First-principles data

formula  space group  system  functional  remark  result  measured
CuTlO2  R-3m  -  DFT (PBE)  -  density of states within about 0.2 eV of the Fermi level 0.559 states/eV per atom; mean Fermi velocity 2.454 10⁵ m/s  -
Ga₂AlInAsSb₃  Cm, No. 8  -  r2SCAN+SOC  doubtful: it includes the strain energy of another functional's geometry  formation energy -0.27 eV/atom  -
Ba₄VTaO₈  C2/m, No. 12  -  PBE+U  -  lattice constant a 5.752 Å; lattice constant b 5.745 Å; lattice constant c 13.72 Å; β of the conventional cell 90.20 °  -
rhombohedral BiFeO3  R3c  at 3 GPa  DFT (PBE)  -  volume 12.5 Å³/atom  BiFeO3 (R3c) at ambient pressure: volume 12.47 Å³/atom (295 K, diffraction)
cubic strontium fluoride  Fm3̄m, No. 225  -  DFT-LDA  -  bulk modulus 86 GPa  bulk modulus 71.37 GPa (298 K, ultrasonic pulse superposition)
Pt₅PdGe₂Si  Amm2, No. 38  -  r2SCAN meta-GGA  -  longest distance from Si to its first shell of neighbours 2.538 Å  -
MnCoNi2  R3m  -  MACE-MPA-0 (machine-learned potential)  -  elastic constant C11 309.1 GPa; elastic constant C12 131.5 GPa; elastic constant C13 78.77 GPa; elastic constant C33 322.4 GPa; elastic constant C44 47.65 GPa  -
Nb₂CN  Imma, No. 74  -1% uniaxial strain along [100]  PET-OMat-S (machine-learned potential)  -  volume 11.2 Å³/atom  -
Sr₄Bi₃  I4̄3d, No. 220  -1.2% uniaxial strain along [111]  DFT (PBE)  doubtful  density of states within about 0.4 eV of the Fermi level 0.553 states/eV per atom  -
Ge₃Si₃N₈  Pm, No. 6  -3% uniaxial strain along [001]  DFT (PBEsol)  -  hole mass (harmonic mean over directions) 1.250 m_e; uniaxial stress, positive in tension -7.004 GPa  -
Al2TeSe  R3m  -  r2SCAN+rVV10  -  calculated band gap 1.24 eV  -
Pb₂SnTiO₆  P4mm, No. 99  -  PBE+U  -  volume 14.0 Å³/atom  -